Calculated properties

crystal	space group	method	result	experimental value
CsCuTe	P6$_{3}$/mmc	HSEsol	theoretical E$_{g}$^dir 1.53 eV; ρ$_{calc}$ 5.50 g/cc	-
cubic double perovskite Ba$_{2}$CaMoO$_{6}$	-	DFT-HSE06	theoretical E$_{g}$^dir 3.53 eV	-
MgH$_{2}$SO$_{4}$F$_{2}$	Pnma	HSE06+D3	theoretical E$_{g}$^dir 8.26 eV; ρ$_{calc}$ 2.30 g/cc; energy above the lowest-energy combination of other phases 39 meV/atom	-
LiLaO2	P21/c	DFT-HSE06	theoretical E$_{g}$^dir 5.47 eV	-
Fe$_{3}$Cl$_{7}$	P1	r2SCAN+U+rVV10	theoretical E$_{g}$^dir 1.15 eV	-
Mg(IO$_{3}$)$_{2}$ (magnesium iodate)	P2$_{1}$	PBE0	theoretical E$_{g}$^dir 5.93 eV; theoretical E$_{g}$^SOC 5.86 eV; ρ$_{calc}$ 4.49 g/cc; energy above the lowest-energy combination of other phases -121 meV/atom	-
TlPbO$_{2}$Cl	C2/m	DFT-HSE06	theoretical E$_{g}$^dir 3.11 eV; ρ$_{calc}$ 7.60 g/cc; energy above the lowest-energy combination of other phases -7 meV/atom	-
BeThO3	R3m	DFT-r2SCAN	theoretical E$_{g}$^dir 4.61 eV	-
CaPb3Cl8	R-3m	HSE06+D3	theoretical E$_{g}$^dir 4.08 eV; ρ$_{calc}$ 4.50 g/cc; energy above the lowest-energy combination of other phases 78 meV/atom	-
CsFeGeO4	P321	r2SCAN+U	theoretical E$_{g}$^dir 2.79 eV	-
MgNiP2S6	C2/m	r2SCAN+rVV10	theoretical E$_{g}$^dir 1.76 eV	-
AgAsSe$_{2}$	C2/c	DFT-HSE06	theoretical E$_{g}$^dir 0.69 eV	AgAsSe2 (rocksalt (B1), Fm-3m): band gap = 0.9 eV
ZnHfN$_{2}$	P6$_{3}$mc	DFT-r2SCAN	theoretical E$_{g}$^dir 2.96 eV	-
perovskite CaZrS3	Pnma	DFT-HSE06	theoretical E$_{g}$^dir 2.02 eV	-
K$_{2}$PdBr$_{4}$ (potassium tetrabromopalladate(II))	C2/m	DFT-HSE06	theoretical E$_{g}$^dir 2.79 eV	K2PdBr4 (P4/mmm): optical gap = 1.82 eV (single crystal, 8 K, optical absorption)
SbONCl$_{8}$	C2	r2SCAN+D4	theoretical E$_{g}$^dir 1.57 eV	-
KCu$_{4}$Cl$_{5}$	I$\bar{4}$	DFT-r2SCAN	theoretical E$_{g}$^dir 1.82 eV	-
double perovskite Ba$_{2}$LuSbO$_{6}$	-	DFT-r2SCAN	theoretical E$_{g}$^dir 4.40 eV	-
RaThBr$_{6}$	R$\bar{3}$	DFT-r2SCAN	theoretical E$_{g}$^dir 4.26 eV	-
ZnTiN$_{2}$ (zinc titanium nitride)	P6$_{3}$mc	DFT-HSE06	theoretical E$_{g}$^dir 2.47 eV; ρ$_{calc}$ 5.55 g/cc	-
InOCl	R-3m	HSEsol	theoretical E$_{g}$^dir 4.06 eV; ρ$_{calc}$ 5.15 g/cc; energy above the lowest-energy combination of other phases 56 meV/atom	InOCl (Pmmn): density = 4.64 g/cm³
Cu3TaSeS3	R3m	DFT-HSE06	theoretical E$_{g}$^dir 3.37 eV; ρ$_{calc}$ 5.12 g/cc	-
LaTaO$_{4}$ (lanthanum tantalate)	P2/c	DFT-HSE06	theoretical E$_{g}$^dir 5.84 eV; ρ$_{calc}$ 7.72 g/cc; energy above the lowest-energy combination of other phases -53 meV/atom	-
alpha-silver antimony sulfide	C2/c	r2SCAN+rVV10	theoretical E$_{g}$^dir 1.62 eV	band gap = 1.7 eV (miargyrite)